Q: What does r2SCAN+rVV10 give for PbSiP2 (space group R3m) (+0.8% biaxial strain in the (0001) plane)?
A: The calculated lowest direct band-gap energy E_dir is 1.208 eV.

Task: estimate the r2SCAN result for CaWO₃ (space group Pm3̄m) (at a pressure of 6 GPa).
Answer: lattice parameter a 3.915 Å, crystal density 7.523 g/cm^3, average nearest-neighbor distance 2.120 Å, minimum distance from O to its nearest neighbors 1.958 Å, maximum first-shell O–neighbour separation r_max 1.958 Å and change in cell volume -2.595 %

Q: What does PW91 give for diamond cubic Si (space group Fd3̄m)?
A: The mean atomic volume is 20.4 Å³/atom.
In experiments on it, the volume is 20.02 Å³/atom (diffraction).

Task: estimate the LDA result for Ca₂N (space group R3̄m).
Answer: mean atomic volume 22.3 Å³/atom
When it is measured, the volume is 24.02 Å³/atom (298 K, diffraction).

Q: What does r2SCAN give for Na₃Au (space group Fm3̄m) (remark: without LO-TO splitting)?
A: The maximum zone-center phonon frequency (no LO-TO splitting) is 171 cm-1.

Task: estimate the PBEsol result for CuIn2 (space group P-3m1) (at 2 GPa).
Answer: lowest ω_opt(Γ) (< 0 if imaginary) 63.02 cm-1

Task: estimate the PBE+U result for AgCuMnF₆ (space group P4₂nm).
Answer: mean atomic volume 13.4 Å³/atom

Task: estimate the r2SCAN result for LuYAl2O6 (space group P4/mmm).
Answer: hole effective mass (harmonic mean over directions) 0.761 mₑ

Q: What does HSEsol give for In₆AlN₇ (space group C2/m)?
A: The calculated lowest direct band-gap energy E_dir is 1.726 eV.

Q: What does PBE+D3(BJ) give for BiInTa2Se8 (space group P2) (at 0.5 GPa)?
A: The maximum first-shell Bi–neighbour separation r_max is 2.923 Å and the change in cell volume is -1.420 %.

Q: What does PBE give for Cd₂InGaO₅ (space group P6₃/mmc)?
A: The mean atomic volume is 14.1 Å³/atom.

Task: estimate the LDA result for PbZrO3 (space group Amm2) (+1% biaxial strain in the (010) plane, other dimensions held).
Answer: calculated lowest direct band-gap energy E_dir 2.842 eV

Task: estimate the PBEsol result for Pb₈S₃Se₅ (space group P2/m).
Answer: mean atomic volume 27.4 Å³/atom

Q: What does LDA give for Ga₃PAs₂ (space group P3m1)?
A: The mean atomic volume is 21.5 Å³/atom.

Q: What does HSE06@PBE give for KI (space group Pm3̄m)?
A: The calculated lowest direct band-gap energy E_dir is 4.495 eV.
Measurements on KI (rocksalt, Fm-3m) find a band gap of 6.3 eV (80 K, direct, Γ15(3/2)-Γ1 interband threshold, optical absorption).

Q: What does SevenNet-l3i5 (machine-learned potential) give for CaZn₅O₆ (space group P4̄m2) (remark: without LO-TO splitting)?
A: The maximum zone-center phonon frequency (no LO-TO splitting) is 531 cm-1.